First-principles data

We ran DFT-PBEsol on Mg2GaPN4 [Pmn21] (-1.6% biaxial strain in the (001) plane) (remark: without LO-TO splitting) and found that its highest zone-center phonon frequency is 933 cm⁻¹.
When Ti6PtAs2 [P-62m] is calculated with DFT-PBEsol (remark: without LO-TO splitting), the highest zone-center phonon frequency is 324 cm⁻¹.
When 2H-SiC [P63mc, no. 186] (uniaxially strained by +0.8% along [1-100]) is calculated with DFT (r2SCAN) (remark: without LO-TO splitting), the highest zone-center phonon frequency is 845 cm⁻¹. In the lab, unstrained SiC (3C (zinc blende), F-43m) shows a highest zone-centre phonon of 797.5 cm⁻¹ (292 K, FTIR reflectance).
We ran DFT (r2SCAN) on Mg1 Rh2 W1 [P4/mmm, no. 123] (ε_biax = +3% in the (100) plane) (remark: without LO-TO splitting) and found that its highest zone-center phonon frequency is 250 cm⁻¹.
When Cu2 S4 Sn1 Zn1 [I-4, no. 82] is calculated with SevenNet-l3i5 (machine-learned potential) (remark: without LO-TO splitting), the highest zone-center phonon frequency is 315 cm⁻¹. Experiment gives it a highest zone-centre phonon of 352 cm⁻¹ (single crystal, polarised Raman scattering).
We ran PET-OMAD-S (machine-learned potential) on C5 Si2 Ta2 Ti1 [P3m1, no. 156] (ε_biax = -4.5% in the (11-20) plane) (remark: without LO-TO splitting) and found that its highest zone-center phonon frequency is 842 cm⁻¹.
We ran hybrid DFT (HSE06) on Au1 Zn5 [P-62m, no. 189] (remark: without LO-TO splitting) and found that its highest zone-center phonon frequency is 200 cm⁻¹.
When In1 La1 Se2 [Amm2, no. 38] is calculated with DFT (LDA) (remark: without LO-TO splitting), the highest zone-center phonon frequency is 199 cm⁻¹.
We ran DFT (r2SCAN) on Cs2 I2 K1 Na1 O1 [Immm, no. 71] (remark: without LO-TO splitting) and found that its highest zone-center phonon frequency is 273 cm⁻¹.
We ran DFT-PBEsol on GaIn4As3Bi2 [R3m] (remark: without LO-TO splitting) and found that its highest zone-center phonon frequency is 234 cm⁻¹.
We ran DFT-PBEsol on RbMgTlF4 [I4mm] (+2.4% biaxial strain in the (001) plane, other dimensions held) (remark: without LO-TO splitting) and found that its highest zone-center phonon frequency is 443 cm⁻¹.
We ran WC on hexagonal diamond Si (+1% axial strain along [0001] at fixed cross-section) (remark: without LO-TO splitting) and found that its highest zone-center phonon frequency is 506 cm⁻¹. When unstrained Si (4-layer polytype, P63/mmc) is measured, the highest zone-centre phonon is 516 cm⁻¹ (powder, Raman at room temperature).
We ran DFT (r2SCAN) on K1 Rh1 Se2 [R3m, no. 160] (remark: without LO-TO splitting) and found that its highest zone-center phonon frequency is 229 cm⁻¹.
We ran DFT (r2SCAN) on Ga7N3Sb4 [R3] (remark: without LO-TO splitting) and found that its highest zone-center phonon frequency is 507 cm⁻¹.
When WVS2Se2 [P-6m2] is calculated with rVV10 (remark: without LO-TO splitting), the highest zone-center phonon frequency is 400 cm⁻¹.
When BaAg2Ga2 [I4/mmm] is calculated with DFT-PBEsol (remark: without LO-TO splitting), the highest zone-center phonon frequency is 183 cm⁻¹.
When Hf3 In2 Ru1 [P4/mmm, no. 123] is calculated with PET-OMAD-S (machine-learned potential) (remark: without LO-TO splitting), the highest zone-center phonon frequency is 156 cm⁻¹.
When LiRhF4 [Cmmm] (+1.2% uniaxial strain along [010]) is calculated with PET-MAD-S 1.6 (machine-learned potential) (remark: without LO-TO splitting), the highest zone-center phonon frequency is 561 cm⁻¹.
When cubic Laves phase YbCo2 (+3% (001) biaxial strain, out-of-plane dimension fixed) is calculated with SevenNet-0 (machine-learned potential) (remark: without LO-TO splitting), the highest zone-center phonon frequency is 208 cm⁻¹.
When A-type Y2O3 [P-3m1, no. 164] is calculated with r2SCAN+D3(BJ) (remark: without LO-TO splitting), the highest zone-center phonon frequency is 509 cm⁻¹. Experiment gives Y2O3 (Ia-3) a highest zone-centre phonon of 592 cm⁻¹ (powder, Raman).
When ordered HgSe0.5Te0.5 [R3m, no. 160] (in the Cd2SeTe lattice) is calculated with PET-MAD-S 1.6 (machine-learned potential) (remark: without LO-TO splitting), the highest zone-center phonon frequency is 175 cm⁻¹.
When NaCa4B3N6 [Im-3m] is calculated with DFT-PBEsol (remark: without LO-TO splitting), the highest zone-center phonon frequency is 1757 cm⁻¹.
When Co1 Mo4 Nb1 [Cmm2, no. 35] (ε_biax = +0.8% in the (001) plane) is calculated with DFT-PBEsol (remark: without LO-TO splitting), the highest zone-center phonon frequency is 272 cm⁻¹.
We ran DFT (r2SCAN) on Nb5 W1 [Cmmm, no. 65] (remark: without LO-TO splitting) and found that its highest zone-center phonon frequency is 228 cm⁻¹.
When YInO3 [Pnma] (at 1.5 GPa) is calculated with DFT (r2SCAN) (remark: without LO-TO splitting), the highest zone-center phonon frequency is 636 cm⁻¹. As measured, YInO3 (P63cm) at ambient pressure has a highest zone-centre phonon of 611 cm⁻¹ (powder, 295 K, Raman).
When Al1 Au1 [Pm-3m, no. 221] (in the PdAl lattice) is calculated with PET-OMAD-S (machine-learned potential) (remark: without LO-TO splitting), the highest zone-center phonon frequency is 248 cm⁻¹.
We ran PET-MAD-S 1.6 (machine-learned potential) on Pd2AuZn3 [P4/mmm] (at 5 GPa) (remark: without LO-TO splitting) and found that its highest zone-center phonon frequency is 212 cm⁻¹.
We ran hybrid DFT (HSE06) on Hg1 S1 Si1 [Pmn21, no. 31] (remark: doubtful: it relaxed to a cell whose proportions differ from the given one's by over 8%; without LO-TO splitting) and found that its highest zone-center phonon frequency is 404 cm⁻¹.
We ran DFT (r2SCAN) on orthorhombic CsPbBr3 (uniaxially strained by -1.6% along [010]) (remark: without LO-TO splitting) and found that its highest zone-center phonon frequency is 148 cm⁻¹.
We ran PET-OMAD-S (machine-learned potential) on Cs2CaCdSb2 [P-4m2] (remark: without LO-TO splitting) and found that its highest zone-center phonon frequency is 199 cm⁻¹.
When Al2 As1 In4 Sb5 [P3m1, no. 156] (ε_biax = -2% in the (0001) plane) is calculated with PET-OMat-S (machine-learned potential) (remark: without LO-TO splitting), the highest zone-center phonon frequency is 308 cm⁻¹.
We ran DFT-PBEsol on NaLi2Ta3O6 [Cm] (remark: without LO-TO splitting) and found that its highest zone-center phonon frequency is 629 cm⁻¹.